Computed values

FeOCl-type zirconium nitride bromide, +0.8% equibiaxial strain in (001); r2SCAN+D3(BJ); atomic volume 22 Å³/atom [measured: unstrained ZrNBr (Pmmn): volume 21.37 Å³/atom (diffraction)]
Mn2Zn2Ga2O7 [P63/mmc]; r2SCAN; maximum spin magnetic moment on a single atom 4.460 Bohr magnetons
Co2GdGe2 [#139]; PBEsol; computed band gap E_g 0.0 eV
Mn2SeTe [P-6m2], -2.4% biaxial strain in the (0001) plane; PBE; atomic volume 20 Å³/atom
indium metal [#191]; LDA; DOS within ~0.2 eV of E_F 0.554 states/eV per atom; ⟨v_F⟩ 13.36 10⁵ m/s
ScPb2TaO6 [Pmm2]; r2SCAN; atomic volume 14 Å³/atom
alpha-W2C [P-3m1], +1.6% biaxial strain in the (0001) plane; PBEsol; DOS within ~0.2 eV of E_F 0.451 states/eV per atom; ⟨v_F⟩ 6.962 10⁵ m/s; energy relative to the unstrained structure 8.629 meV/atom; average in-plane stress (tensile positive) 6.960 GPa
Mo2SSe3, sheet; optB86b-vdW (remark: doubtful); EA 4.4 eV
Sn3GeSi2N8 [#6], +0.75% equibiaxial strain in (010); optB88-vdW; computed band gap E_g 1.1 eV
Na2TaNbO6 [Fm-3m]; GW (G0W0@PBE); computed band gap E_g 2.9 eV
Ni2RuCoGe4 [#6]; MACE-MPA-0 (machine-learned potential); atomic volume 14 Å³/atom
Ni7CoGe4Si4 [#6], +2% equibiaxial strain in (010); SevenNet-0 (machine-learned potential); energy relative to the unstrained structure 1.678 meV/atom; average in-plane stress (tensile positive) 1.056 GPa
B2 ZnTi [#221], starting from the Pmma phase; MACE-MPA-0 (machine-learned potential); ν (Hill average) 0.286
Ni3PtGeSi3 [#6]; PBEsol; atomic volume 13 Å³/atom
Sn4C3Ge [#115]; r2SCAN; ρ_calc 6.446 g/cc; mean nearest-neighbour (NN) spacing 2.270 Å; unit-cell edge length a 3.752 Å; c-axis lattice parameter 10.68 Å; average distance from the Sn site to its first coordination shell 2.233 Å
Sn2SSe, sheet, in-plane uniaxial ε = +3.2%, ⊥ shortest lattice translation, other dimensions kept constant; HSE06@PBE; computed minimum direct band gap 1.658 eV
MoFeGe [P-62m]; PBEsol (remark: not the ground state); DOS within ~0.2 eV of E_F 0.959 states/eV per atom; spin polarization near the Fermi level 3.60 %; maximum spin magnetic moment on a single atom 1.534 Bohr magnetons
Ga3Al4As7 [#160], +0.75% [1-100]/[0001] shear strain; PBE; m_e* 0.06 m_0
Co2Cr15Tm2 [#166]; PBE (remark: 4f levels left out); computed gap between occupied and unoccupied bands at the sampled k-points (may overestimate the band gap, reported as 0 below 0.1 eV) 0.00 eV
MnFeCo2Ni4 [Pmm2], +1.5% biaxial strain in the (001) plane; PBEsol; largest Ni–ligand distance in the first coordination shell 2.501 Å; strain perpendicular to the (001) plane -1.673 %
spinel MgIn2O4 [Fd-3m], at 10 GPa; HSE06@PBE; computed band gap E_g 3.8 eV
V4Ti9Si [#194]; PBE; magnetic moment 0.0 Bohr magnetons per atom
GaIn3Te3Se [#71]; PET-OMAD-S (machine-learned potential); atomic volume 27 Å³/atom
SnCu3 [#59], -0.8% equibiaxial strain in (001); MACE-MPA-0 (machine-learned potential); energy relative to the unstrained structure 0.784 meV/atom; average in-plane stress (tensile positive) -1.098 GPa
Mn6Pt5Cu [Pmmm], -2.4% biaxial strain in the (010) plane, other dimensions held; MACE-MPA-0 (machine-learned potential); energy relative to the unstrained structure 19.24 meV/atom; average in-plane stress (tensile positive) -9.022 GPa
Zr3GeO8 [I-42m], +1.6% biaxial strain in the (001) plane; HSE06@PBE; computed minimum direct band gap 6.040 eV
strontium hafnium oxide [#62], +3.6% equibiaxial strain in (001); PBEsol (remark: doubtful); energy relative to the unstrained structure 29.53 meV/atom
Hf3ZrSSe7, sheet; BLYP (remark: doubtful: it includes the strain energy of another functional's geometry); E_form -1.4 eV/atom
Ga2AlP3 [#119], +2% equibiaxial strain in (001); mBJ; reciprocal of the direction-averaged inverse hole effective mass 0.341 m_0
Cd4Pb4S7Se [#8]; LDA (remark: doubtful: it includes the strain energy of another functional's geometry); E_form -0.5 eV/atom
TaCu3Te3Se [#160]; PBEsol; computed band gap E_g 1.0 eV
TaWCN [Pmm2], -2% biaxial strain in the (001) plane; MACE-MPA-0 (machine-learned potential); energy relative to the unstrained structure 17.83 meV/atom; average in-plane stress (tensile positive) -13.83 GPa